[rev-vdW-DF2] C (R-3m, rhombohedral), +1% uniaxial strain along [1-100], other dimensions held: mean nearest-neighbor separation = 1.428 Å, smallest first-neighbour distance of carbon = 1.428 Å, longest C bond length in the first coordination shell = 1.436 Å
[MACE-MPA-0 (machine-learned potential)] CdS (P-6m2, hexagonal) (remark: doubtful: it includes the strain energy of another functional's geometry): ΔEf = -0.4 eV atom⁻¹; vs measured: CdS (ZnS type): formation enthalpy -162 kJ/mol
[DFT (PBEsol)] CoCuGeSi (Pm, monoclinic), +1.6% uniaxial strain along [010]: calculated Eg = 0.0 eV
[PET-MAD-S 1.6+D3(BJ) (machine-learned potential)] cubic AlP: average volume per atom = 20 Å³/atom
[PBE+D3(BJ)] ReSTe (P-6m2), at 8 GPa: relative volume change = -11.04 %
[PET-OMat-S (machine-learned potential)] Cs₂NaCoF₆ (Fm-3m, cubic), -0.5% uniaxial strain along [111]: ΔE vs. the undeformed cell = 0.079 meV per atom, uniaxial stress (+ tensile, − compressive) = -0.297 GPa
[DFT (PBEsol)] ThZn₄C₄ (I4/m, tetragonal): lowest optical phonon frequency at Γ (imaginary shown as negative) = 65.54 cm⁻¹
[DFT (PBEsol)] TiO2 (P1): average volume per atom = 25 Å³/atom; vs measured: TiO2 (P42/mnm): volume 10.41 Å³/atom (diffraction)
[DFT (PBE)] Hf₂Zr₂C₃N (R-3m, rhombohedral), -0.8% biaxial strain in the (10-10) plane: average volume per atom = 12 Å³/atom
[DFT (PBE)] InCu₃O₂ (Pmma, orthorhombic): average volume per atom = 16 Å³/atom
[GFN1-xTB (tight binding)] CoNi₃Si₈ (Cmmm, orthorhombic), +1% biaxial strain in the (001) plane: ΔE vs. the undeformed cell = 1.242 meV per atom, half-trace of the in-plane stress tensor (compression negative) = 1.389 GPa
[DFT (PBE)] Mn3PtF8 (P-42m): magnetization M = 0.2 μB/atom
[MACE-MPA-0 (machine-learned potential)] TaVSe₅ (I4mm, tetragonal), at 2 GPa: average volume per atom = 36 Å³/atom
[DFT (PBEsol)] ordered Ge₀.₉Si₀.₁ (I-4m2, tetragonal) (remark: doubtful: the gap is so narrow that the bands may be inverted): directional harmonic mean hole mass ⟨1/mh*⟩⁻¹ = 0.037 m_0
[DFT (PBE)] PtCoB2 (I-4m2), +0.5% biaxial strain in the (001) plane: DOS near EF (about ±0.2 eV) = 0.275 states/eV per atom, ΔE vs. the undeformed cell = 0.298 meV per atom, half-trace of the in-plane stress tensor (compression negative) = 1.313 GPa
[PET-MAD-S 1.6 (machine-learned potential)] AuScAg₂ (Fm-3m, cubic): lowest optical phonon frequency at Γ (imaginary shown as negative) = 102.5 cm⁻¹
[DFT (PBE)] BaAg₂GeS₄ (I-42m, tetragonal), +3% biaxial strain in the (001) plane, other dimensions held: directional harmonic mean hole mass ⟨1/mh*⟩⁻¹ = 0.568 m_0, ΔE vs. the undeformed cell = 15.64 meV per atom, half-trace of the in-plane stress tensor (compression negative) = 3.107 GPa
[DFT (PBEsol)] NaLiV₂O₆ (C2/c, monoclinic), +2% biaxial strain in the (001) plane: calculated lowest direct bandgap = 3.146 eV
[PET-OMat-S (machine-learned potential)] CaMoS₂Cl (I-4m2, tetragonal): average volume per atom = 25 Å³/atom
[HSE06@PBE] MgCdHg₂Te₄ (Pmm2, orthorhombic), +0.75% uniaxial strain along [001]: calculated Eg = 1.0 eV
[r2SCAN+rVV10] ordered Sn₀.₇₅Ge₀.₂₅Te₂ (P2/m, monoclinic): DOS near EF (about ±0.4 eV) = 0.566 states/eV per atom
[Stillinger-Weber (force field)] ordered Cd₀.₂₅Zn₀.₇₅S (P3m1, trigonal), -1% biaxial strain in the (0001) plane: ΔE vs. the undeformed cell = 1.687 meV per atom, half-trace of the in-plane stress tensor (compression negative) = -1.251 GPa
[DFT (PBE)] K3Ta2NbO9 (P4/mmm) (remark: without LO-TO splitting): ω_max(Γ) = 811 cm⁻¹
[PET-OMAD-S (machine-learned potential)] In₄Ga₂AsSb₅ (P3m1, trigonal): B0 = 44 GPa